First-principles data

GGA-PBE run on chalcopyrite CuInSe₂ (I4̄2d), -3% uniaxial strain along [001], other dimensions held finished: mean distance to the nearest neighbour = 2.471 Å, shortest distance from Se to its first shell of neighbours = 2.417 Å, longest distance from Se to its first shell of neighbours = 2.635 Å
GGA-PBEsol run on HfW2Mo3N6 (P-3m1) finished: volume = 10.1 Å³/atom
GGA-PBEsol run on C₃HfNb₄ (P6₃/mmc), -1.5% biaxial strain in the (0001) plane finished: lattice constant a = 3.076 Å, lattice constant c = 25.62 Å, density = 9.274 g/cm³, mean distance to the nearest neighbour = 2.284 Å, shortest distance from Nb to its first shell of neighbours = 2.141 Å, longest distance from Nb to its first shell of neighbours = 2.220 Å
AM05 run on wurtzite InP finished: volume = 25.9 Å³/atom; vs experiment: InP (F-43m): volume 25.03 Å³/atom (diffraction)